HSE06 with spin–orbit coupling predicts that CB electrons in Bi4Ba8OF2 in I4/mmm, No. 139 has a Seebeck coefficient at 900 K (doping 1e+18 per cm³) of 50 μV/K, a Seebeck coefficient at 900 K (doping 1e+19 per cm³) of -205 μV/K and a Seebeck coefficient at 900 K (doping 1e+20 per cm³) of -172 μV/K.
r²SCAN+rVV10 predicts that PrTeCl in P4/nmm (remark: 4f levels left out) has an energy above hull of 0.0 meV/atom, a density of 6.09 g/cm³ and a formation energy with spin-orbit coupling of -2.223 eV/atom.
r²SCAN+rVV10 predicts that Ca5Sb3F in I4/mcm, No. 140 (T = 600 K) has a lattice thermal conductivity of 0.72 W/(m K), an isotopically pure lattice thermal conductivity of 0.72 W/(m K), a lattice thermal conductivity in 100 nm grains of 0.67 W/(m K), a lattice thermal diffusivity of 0.49 mm²/s, an isochoric heat capacity of 1.49 MJ/(m³ K) and a heat capacity weighted anharmonic linewidth percent of frequency of 6.1.
In experiments on VO2 (P21/c), the thermal conductivity is 3.5 W/(m K) (polycrystal, 99% dense, 295 K, laser flash). r²SCAN+U gives VO2 in I4/m (at 300 K) a lattice thermal conductivity of 12 W/(m K), an isotopically pure lattice thermal conductivity of 12 W/(m K), a lattice thermal conductivity in 100 nm grains of 6.9 W/(m K), a lattice thermal diffusivity of 5.0 mm²/s, an isochoric heat capacity of 2.49 MJ/(m³ K) and a heat capacity weighted anharmonic linewidth percent of frequency of 2.2.
r²SCAN with spin–orbit coupling gives CB electrons in AuNaSe2 in P2_1/c, No. 14 (remark: The undoped crystal's own electrons and holes change the coefficient by 10 μV/K or more up to 10¹⁸ per cm³ at 900 K, and the second set's often at heavier doping and lower temperature too. Those values hang on the gap, and on giving electrons and holes the same relaxation time. r2SCAN usually makes a gap too narrow. HSE06 gives these bands a gap of 1.56 eV) a Seebeck coefficient at 300 K (doping 1e+18 per cm³) of -651 μV/K, a Seebeck coefficient at 300 K (doping 1e+19 per cm³) of -453 μV/K, a Seebeck coefficient at 300 K (doping 1e+20 per cm³) of -260 μV/K and a Seebeck coefficient at 300 K (doping 1e+21 per cm³) of -91 μV/K.
r2SCAN meta-GGA predicts that ordered Mg0.5Cd0.5S in P3m1, No. 156 (T = 300 K) has a median free path (heat carriers) of 77 nm, a median speed (heat carriers) of 2.2 km/s and a median lifetime (heat carriers) of 39 ps.
r2SCAN meta-GGA gives MnCa3N3 in Cmcm, No. 63 (T = 600 K) a frequency below which heat is carried in 100 nm grains (50%) of 108 cm-1 and a frequency below which heat is carried in 100 nm grains (90%) of 247 cm-1.
r2SCAN meta-GGA gives Ca3Ir(CN)3 in P63/m (at 300 K) a median free path (heat carriers) of 23 nm, a median speed (heat carriers) of 2.4 km/s and a median lifetime (heat carriers) of 8.1 ps.
r2SCAN meta-GGA predicts that zirconium monosulfide in P4/nmm, No. 129 has a vibrational free energy (50 K) of 37 meV/atom, a vibrational free energy (100 K) of 33 meV/atom, a vibrational free energy (200 K) of 17 meV/atom, a vibrational free energy (298 K) of -9 meV/atom, a vibrational free energy (600 K) of -133 meV/atom and a vibrational free energy (1000 K) of -355 meV/atom.
HSE06 with spin–orbit coupling gives CB electrons in lithium calcium silicate in I-42m, No. 121 a Seebeck coefficient at 300 K (doping 1e+18 per cm³) of -403 μV/K, a Seebeck coefficient at 300 K (doping 1e+19 per cm³) of -213 μV/K and a Seebeck coefficient at 300 K (doping 1e+20 per cm³) of -67 μV/K.
PBEsol on HSE06 bands with spin–orbit coupling predicts that holes in the valence band of zirconium triselenide in P2_1/m, No. 11 has a density of states mass of all valleys at 300 K of 1.0 m_e, an effective density of states at 300 K of 2.6 ×10¹⁹ per cm³, a modelled Seebeck coefficient at 1e18 per cm3 at 300 K of 450 μV/K, a modelled highest power factor at 300 K of 8.1 μW/(cm K²), an electronic permittivity of 9.40 and a static permittivity of 13.2.
HSE06 with spin–orbit coupling gives electrons in CdInSbTe in R3m a Seebeck coefficient at 300 K (doping 1e+18 per cm³) of -131 μV/K and a Seebeck coefficient at 300 K (doping 1e+19 per cm³) of -41 μV/K.
r2SCAN meta-GGA gives InAgSiS4 in I-4, No. 82 (remark: signs depend on the cell's orientation) an ions' part of the Pockels coefficient (r41) of 2.58 pm/V, an ions' part of the Pockels coefficient (r63) of 1.49 pm/V, an ions' part of the Pockels coefficient (r13) of 0.12 pm/V and an ions' part of the Pockels coefficient (r51) of 0.32 pm/V.
r²SCAN+U predicts that SnZrMnO6 in P4_2nm, No. 102 (T = 600 K) has a lattice thermal conductivity of 7.2 W/(m K), an isotopically pure lattice thermal conductivity of 7.2 W/(m K), a lattice thermal conductivity in 100 nm grains of 5.3 W/(m K), a lattice thermal diffusivity of 2.1 mm²/s, an isochoric heat capacity of 3.34 MJ/(m³ K) and a heat capacity weighted anharmonic linewidth percent of frequency of 2.9.
r²SCAN+rVV10 and r²SCAN predicts that ordered Sr0.375Ca0.625Te in R-3m, No. 166 has an electron Frohlich coupling of 1.22, an electron polaron binding of 31 meV, an electron polaron mass of 0.46 m_e, a hole Frohlich coupling of 1.37, a hole polaron binding of 35 meV and a hole polaron mass of 0.71 m_e.
r²SCAN+rVV10 predicts that SnZrSe4 in Imm2, No. 44 has an isochoric specific heat at 298 K of 0.272 J/(g K).
r²SCAN+U gives Sr6YCrB6O18 in R-3, No. 148 (T = 300 K) a lattice thermal conductivity within one 100 nm grain (a) of 1.7 W/(m K), a lattice thermal conductivity within one 100 nm grain (b) of 1.7 W/(m K) and a lattice thermal conductivity within one 100 nm grain (c) of 2.0 W/(m K).
r2SCAN meta-GGA gives Ag3Ca2AsO6 in C2/m, No. 12 an electron Frohlich coupling of 0.931, an electron polaron binding of 62 meV, an electron polaron mass of 0.57 m_e, a hole Frohlich coupling of 1.79, a hole polaron binding of 121 meV and a hole polaron mass of 2.4 m_e.
r²SCAN with spin–orbit coupling gives electrons in RuPS in P21/c (remark: The undoped crystal's own electrons and holes change the coefficient by 10 μV/K or more up to 10¹⁸ per cm³ at 600 K and up to 10¹⁹ at 900 K, and the second set's often at heavier doping and lower temperature too. Those values, of which some even have their sign reversed, hang on the gap, and on giving electrons and holes the same relaxation time. r2SCAN usually makes a gap too narrow. HSE06 gives these bands a gap of 1.23 eV) a highest power factor over relaxation time (300 K) of 12 ×10¹⁰ W/(m K² s), a highest power factor over relaxation time (600 K) of 30 ×10¹⁰ W/(m K² s) and a highest power factor over relaxation time (900 K) of 48 ×10¹⁰ W/(m K² s).
HSE06 hybrid DFT predicts that tin(II) bromide in Pnma, No. 62 has an electronic permittivity of 5.27, a refractive index of 2.30, a birefringence of 0.210, a reflectance below the gap of 0.155 and an electronic polarisability of 13.1 Å³ per formula unit.
r2SCAN meta-GGA gives aluminum vanadate in C2/m, No. 12 (remark: without LO-TO splitting) a top optical phonon of 981 cm-1.
r²SCAN with spin–orbit coupling gives CB electrons in CuAu-ordered copper indium diselenide (remark: The undoped crystal's own electrons and holes change the coefficient by 10 μV/K or more up to 10¹⁸ per cm³ at 300 K, up to 10¹⁹ at 600 K and up to 10¹⁹ at 900 K, and the second set's often at heavier doping and lower temperature too. Those values hang on the gap, and on giving electrons and holes the same relaxation time. r2SCAN usually makes a gap too narrow) a Seebeck coefficient at 600 K (doping 1e+18 per cm³) of -70 μV/K and a Seebeck coefficient at 600 K (doping 1e+19 per cm³) of -89 μV/K.
r2SCAN meta-GGA predicts that Lu6Ge4O17 in P2/c, No. 13 has a static permittivity of 10.4.
r2SCAN meta-GGA predicts that SrZrTeO6 in P-31c has an electronic permittivity of 3.41, an ionic permittivity of 7.81, a refractive index of 1.85, a birefringence of 0.231, a reflectance below the gap of 0.089 and an electronic polarisability of 14.2 Å³ per formula unit.
HSE06 with spin–orbit coupling gives electrons in Na2UTeO7 in Ama2 (remark: The electrons are so heavy that they may hop rather than move in bands, which the calculation assumes) a Seebeck coefficient at 600 K (doping 1e+18 per cm³) of -788 μV/K, a Seebeck coefficient at 600 K (doping 1e+19 per cm³) of -589 μV/K, a Seebeck coefficient at 600 K (doping 1e+20 per cm³) of -390 μV/K and a Seebeck coefficient at 600 K (doping 1e+21 per cm³) of -189 μV/K.
r²SCAN+rVV10 predicts that ordered W0.5Mo0.5S2 in P-6m2, No. 187 has an isochoric specific heat at 298 K of 0.307 J/(g K).
In experiments on Ni3Si (Pm-3m), the density is 7.905 g/cm³ (Cu3Au type). r2SCAN meta-GGA predicts that trinickel silicide in Pm-3m, No. 221 has a zero point swelling of 0.60 % of volume, a volume at 300 K of 10.52 Å³/atom, a density at 300 K of 8.05 g/cm³, a static bulk modulus of 240 GPa, a bulk modulus at 0 K of 234 GPa and a bulk modulus at 300 K of 228 GPa.
r²SCAN+U predicts that Rb2CoO3 in Cmce (at 300 K) has a lattice thermal conductivity (a) of 2.2 W/(m K), a lattice thermal conductivity (b) of 1.2 W/(m K) and a lattice thermal conductivity (c) of 1.4 W/(m K).
r²SCAN with spin–orbit coupling gives CB electrons in BaHfP2O8 in P-3m1, No. 164 a Seebeck coefficient at 900 K (doping 1e+18 per cm³) of -620 μV/K, a Seebeck coefficient at 900 K (doping 1e+19 per cm³) of -422 μV/K, a Seebeck coefficient at 900 K (doping 1e+20 per cm³) of -230 μV/K and a Seebeck coefficient at 900 K (doping 1e+21 per cm³) of -73 μV/K.
r²SCAN with spin–orbit coupling predicts that HfCoAs in Pnma (remark: The undoped crystal's own electrons and holes change the coefficient by 10 μV/K or more up to 10²¹ per cm³ at 300 K, up to 10²¹ at 600 K and up to 10²¹ at 900 K, and the second set's often at heavier doping and lower temperature too. Those values, of which some even have their sign reversed, hang on the overlap, and on giving electrons and holes the same relaxation time. r2SCAN can close a real gap. HSE06 gives these bands no gap) has a undoped Seebeck coefficient (a, 300 K) of 29 μV/K, a undoped Seebeck coefficient (a, 600 K) of 20 μV/K, a undoped Seebeck coefficient (a, 900 K) of -1 μV/K, a undoped Seebeck coefficient (b, 300 K) of -29 μV/K, a undoped Seebeck coefficient (b, 600 K) of -42 μV/K and a undoped Seebeck coefficient (b, 900 K) of -37 μV/K.
r2SCAN meta-GGA gives Ag2C2O5 in P1, No. 1 a mean phonon frequency (Ag) of 76 cm-1, a mean phonon frequency (C) of 954 cm-1 and a mean phonon frequency (O) of 503 cm-1.
r²SCAN with spin–orbit coupling predicts that electrons in Ba4Te2SeS in P2/m has a highest power factor over relaxation time (300 K) of 10 ×10¹⁰ W/(m K² s), a highest power factor over relaxation time (600 K) of 29 ×10¹⁰ W/(m K² s) and a highest power factor over relaxation time (900 K) of 53 ×10¹⁰ W/(m K² s).